DFT results

compound; space group; system; measured; functional; calculated smallest direct gap [eV]
orthorhombic HfP2S6; Fdd2; -; -; PBEsol; 2.320
hexagonal InTe; P-6m2; -; InTe (I4/mcm): band gap 0.22 eV (polycrystal, optical absorption); PBEsol+D3(BJ); 0.325
tetragonal CaO2; I4/mmm; -; -; LDA; 2.897
cubic PbZrBa2O6; Fm-3m; biaxial ε_∥ = -1%, (001) plane; -; HSE06@PBE; 3.833
cubic NbKO3; Pm-3m; biaxial ε_∥ = +0.75%, (001) plane; -; GW (G0W0 from PBEsol); 3.246
MgHfO3; Pm-3m; -; -; r2SCAN; 1.932
chalcopyrite AgInSe2; I-42d; +2% biaxial strain in the (001) plane; unstrained AgInSe2 (I-42d): band gap 1.18 eV; r2SCAN; 0.370
monoclinic Ga2PAs; Cm; -; GaP0.5As0.5 (alloy, F-43m): smallest direct gap 2.04 eV (polycrystal, 1e+17 carriers per cm³, 300 K, electroreflectance); HSE06; 2.007